Calculated properties

compound	symmetry	system	theory	remark	result	observed
tin(IV) oxide	P6₂22	-	DFT-r2SCAN	-	V/N 22.8 Å³ per atom	SnO2 (P42/mnm): volume = 11.91 Å³/atom (diffraction)
lithium niobium sulfide LiNbS₃	C2/m	external pressure of 16 GPa	DFT-PBEsol	-	ρ_calc 4.387 g/cc; mean NN distance 2.347 Å; shortest Nb nearest-neighbor distance 2.367 Å	-
zinc telluride	-	ε_biax = -0.75% in the (001) plane	bond-order (force field)	-	strain energy 0.664 meV/atom; average in-plane stress (tensile positive) -0.523 GPa	-
wurtzite GaN	P63mc	-	Tersoff (force field)	without LO-TO splitting	ω_max(Γ) 788 cm⁻¹	highest zone-centre phonon = 692 cm⁻¹ (300 K, inelastic x-ray scattering)
manganese vanadium phosphide MnVP₂	P3̄m1	-	DFT-PBEsol	-	N(E) within ~0.2 eV of EF 0.733 states/eV per atom; average electron speed at the Fermi level 2.501 10⁵ m/s; spin polarization near EF 9.78 %; largest local magnetic moment (spin contribution) 1.389 Bohr magnetons	-
Co2Ni	P-3m1	-	DFT-r2SCAN	-	total magnetic moment per atom 1.42 μB/atom	-
cadmium zinc tungsten oxide CdZnW₂O₈	P2	+1.6% axial strain in the [001] direction	CHGNet 0.3.0 (machine-learned potential)	-	V/N 12.5 Å³ per atom	-
W₂MoGeSi₅	I4mm	-	DFT-PBEsol	-	cell length a 3.217 Å; c lattice constant 23.66 Å; ρ_calc 9.177 g/cc; mean NN distance 2.598 Å	-
MgHf₂Zr intermetallic	Pmm2	-	DFT-PBEsol	-	calculated electronic band gap 0.00 eV	-
Sb₃AlN₃As	P3m1	-	DFT-PBE	doubtful	N(E) within ~0.2 eV of EF 0.281 states/eV per atom	-
SnSiGe₂	R3m	ε_biax = +1% in the (0001) plane	DFT-PBE	-	strain along the (0001) plane normal -0.393 %	-
indium aluminum oxide InAlO₃	R3c	+2% axial strain in the [11̄00] direction	SevenNet-0 (machine-learned potential)	-	V/N 10.6 Å³ per atom	-
CoCu	Cmmm	-	TPSS	-	total magnetic moment per atom 0.81 μB/atom	-
lanthanum ruthenium aluminum oxide La₂RuAlO₆	P4/mmm	external pressure of 8 GPa	DFT-PBE	-	calculated electronic band gap 0.00 eV	-
FeNi₂Pt intermetallic	Pmmm	-	DFT-r2SCAN	-	N(E) within ~0.2 eV of EF 0.775 states/eV per atom; average electron speed at the Fermi level 3.418 10⁵ m/s; spin polarization near EF -58.13 %; largest local magnetic moment (spin contribution) 3.136 Bohr magnetons	-
rutile-type magnesium difluoride	-	-	GLLB-SC	-	calculated electronic band gap 12.42 eV	optical gap = 11.8 eV (single crystal, approximate one-photon absorption edge)
ZrNBr	-	sheet, +2% biaxial strain in its plane	RPBE	-	electron affinity (EA) 4.73 eV	-
ruthenium niobium oxide RuNbO₄	Cmmm	+2.4% axial strain in the [010] direction	DFT-PBE	-	calculated electronic band gap 0.00 eV	-
indium lithium oxide InLiO	P4/mmm	-	MACE-MPA-0 (machine-learned potential)	-	bulk elastic modulus 72 GPa	-
Ag5CdSn2	Pmm2	-	DFT-r2SCAN	-	N(E) within ~0.2 eV of EF 0.225 states/eV per atom	-
zirconium niobium nitride Zr₆NbN₇	R3̄m	(0001) plane strained biaxially by -1.5%, remaining dimensions unchanged	DFT-PBEsol	-	N(E) within ~0.4 eV of EF 0.322 states/eV per atom; strain energy 10.71 meV/atom; average in-plane stress (tensile positive) -10.14 GPa	-
BiSbTe3	R3m	-	PBE+D3(BJ)	-	Voigt–Reuss–Hill shear modulus 24.74 GPa; modulus of elasticity (Hill average) 61.28 GPa; elastic tensor component C11 78.30 GPa; elastic tensor component C12 18.38 GPa; elastic tensor component C13 27.64 GPa; elastic tensor component C33 51.06 GPa	-
Mg2Bi2O7	C2/m	-	LAK	-	calculated electronic band gap 0.87 eV	-
niobium molybdenum nitride NbMoN₂	Pmm2	-	DFT-PBE	-	N(E) within ~0.2 eV of EF 0.404 states/eV per atom; average electron speed at the Fermi level 4.483 10⁵ m/s	-
indium aluminum arsenide In₂AlAs₃	P3m1	-	optB86b-vdW	doubtful: the gap is so narrow that the bands may be crossed or inverted	calculated minimum direct energy gap 0.046 eV	-
GaAl₃Sb₂As₂	Pm	+2% axial strain in the [010] direction	DFT-r2SCAN	-	lowest ω_opt(Γ) (< 0 if imaginary) 57.11 cm⁻¹	-
γ-dinickel orthosilicate	-	ferromagnetic configuration	DFT-PBEsol	-	largest local magnetic moment (spin contribution) 1.552 Bohr magnetons	Ni2SiO4 (Pnma): ordered moment = 2.03 μB (for Ni, 2 K, neutron powder diffraction)
tantalum manganese sulfide Ta₄MnS₈	P6₃/mmc	[11̄00], [112̄0] shear strain component = +4.5%	DFT-PBEsol	not the ground state	N(E) within ~0.4 eV of EF 0.384 states/eV per atom; spin polarization near EF 24.53 %; largest local magnetic moment (spin contribution) 3.182 Bohr magnetons; strain energy 8.332 meV/atom; shearing stress (τ) 3.502 GPa	unstrained Mn0.25TaS2 (alloy): ordered moment = 4.2 μB (for Mn, 4.2 K)
Na₂MgCd intermetallic	P6₃/mmc	+4.5% axial strain in the [11̄00] direction	MACE-MPA-0 (machine-learned potential)	-	V/N 29.4 Å³ per atom	-
SiMo	Pm3̄m	-	DFT-PBE	-	N(E) within ~0.2 eV of EF 1.152 states/eV per atom; average electron speed at the Fermi level 4.421 10⁵ m/s	-
potassium sodium chloride K₂NaCl₃	I4/mmm	ε_biax = -2% in the (001) plane	PBE+D3(BJ)	-	CBM effective mass 0.44 mₑ	-
hafnium tin oxide HfSnO₄	P4̄m2	-	DFT (LDA)	-	calculated electronic band gap 1.64 eV	-